Crystal	Space group	experiment	Method	Result
trigonal K2 Mo3 S13	P31m	-	hybrid DFT (HSE06)	calculated minimum direct band gap 2.22 eV
FeOsAl4	I41/amd	-	hybrid DFT (HSE06)	calculated minimum direct band gap 1.31 eV; calculated band gap with SOC 1.25 eV
stannite Cu2ZnSiTe4	I-42m	band gap 1.47 eV (tetragonal), band gap 1.47 eV (stannite, 300 K, direct), density 5.77 g/cm³ (stannite, 300 K, X-ray)	hybrid DFT (HSE06)	calculated minimum direct band gap 1.17 eV; calculated band gap with SOC 0.89 eV; ρ 5.64 g cm⁻³; formation energy with respect to competing phases -7 meV atom⁻¹
monoclinic Cu2 O13 Ti6	C2/m	-	hybrid DFT (HSE06)	calculated minimum direct band gap 2.47 eV
CsAsS3	C2/m	-	hybrid DFT (HSE06)	calculated minimum direct band gap 2.42 eV
monoclinic N2 Te1 Zr2	C2/c	-	hybrid DFT (HSE06)	calculated minimum direct band gap 1.61 eV; calculated band gap with SOC 1.47 eV
Tl2OsO5	Pnma	-	hybrid DFT (HSE06)	calculated minimum direct band gap 1.82 eV
zinc-blende aluminum arsenide	-	smallest direct gap 3.13 eV (Gamma-Gamma), density 3.79 g/cm³ (298 K)	r²SCANh	calculated minimum direct band gap 3.15 eV; ρ 3.71 g cm⁻³; formation energy with respect to competing phases -656 meV atom⁻¹
monoclinic Ga1 Ge1 Li3 Se5	Cc	-	hybrid DFT (HSE06)	calculated minimum direct band gap 2.68 eV; calculated band gap with SOC 2.59 eV
orthorhombic Cd1 Cu1 Ge1 Li1 S4	Pna2_1	-	hybrid DFT (HSE06)	calculated minimum direct band gap 2.13 eV; calculated band gap with SOC 2.13 eV
cubic Ca1 Cd1 O2	Fd-3m	Cd0.5Ca0.5O (alloy, Fm-3m): optical gap 2.83 eV	hybrid DFT (HSE06)	calculated minimum direct band gap 3.94 eV; calculated band gap with SOC 3.41 eV; ρ 5.74 g cm⁻³; formation energy with respect to competing phases 4 meV atom⁻¹
Cs5As3O10	C2/c	-	hybrid DFT (HSE06)	calculated minimum direct band gap 5.32 eV
Rb3GdSc2O6	C2/m	-	hybrid DFT (HSE06)	calculated minimum direct band gap 4.78 eV; calculated band gap with SOC 4.71 eV; ρ 5.30 g cm⁻³; formation energy with respect to competing phases 30 meV atom⁻¹
Al3BC	P63cm	-	hybrid DFT (HSE06)	calculated minimum direct band gap 1.97 eV
HfV2MoO10	Pmn21	-	hybrid DFT (HSE06)	calculated minimum direct band gap 3.44 eV
sinoite (disilicon dinitride oxide)	-	-	hybrid DFT (HSE06)	calculated minimum direct band gap 6.60 eV